Calculated properties

crystal	symmetry	system	experimental value	method	remark	cell volume per atom [Å³ per atom]
trigonal RhCo<sub>6</sub>Ni<sub>5</sub> intermetallic	No. 156	-	-	PET-OMat-S (machine-learned potential)	-	11.2
wurtzite AlP	No. 186	uniaxial [11-20] strain of +3%	-	GFN1-xTB (tight binding)	-	21.8
cubic RuNi<sub>2</sub>Cd intermetallic	No. 225	-	-	MS2	-	13.3
monoclinic GeO<sub>8</sub>SiSn<sub>2</sub>	No. 6	biaxially strained by -0.75% in the (001) plane	-	DFT (PBEsol)	-	10.3
Fe8Co5Ni3	P2/m	-1.6% biaxial strain in the (001) plane	-	EAM (force field)	doubtful: it relaxed to a cell whose proportions differ from the given one's by over 8%	11.3
trigonal S<sub>8</sub>Se<sub>2</sub>Sn<sub>4</sub>Zr	No. 156	biaxially strained by +1.5% in the (0001) plane	-	PET-OMat-S+D3(BJ) (machine-learned potential)	-	23.4
hexagonal cadmium sulfide CdS	No. 186	-	CdS (F-43m): volume 24.81 Å³/atom (diffraction)	DFT (PBEsol)	-	24.8
orthorhombic Cu<sub>5</sub>NiSn<sub>2</sub> intermetallic	No. 38	biaxially strained by -1% in the (010) plane	-	DFT-LDA	-	13.0
orthorhombic CGe<sub>2</sub>O<sub>6</sub>	No. 21	at 7.5 GPa	-	PET-OMat-S+D3(BJ) (machine-learned potential)	-	12.3
rhombohedral cadmium actinium mercury germanide CdAc<sub>4</sub>HgGe<sub>2</sub>	No. 166	-	-	r2SCAN meta-GGA	-	31.4
tetragonal strontium titanium tantalum oxide Sr<sub>2</sub>TiTaO<sub>6</sub>	No. 123	-	-	PET-MAD-S 1.6 (machine-learned potential)	-	12.6
trigonal As<sub>2</sub>Ga<sub>3</sub>Sb	No. 156	-	-	PET-OMat-S (machine-learned potential)	-	25.9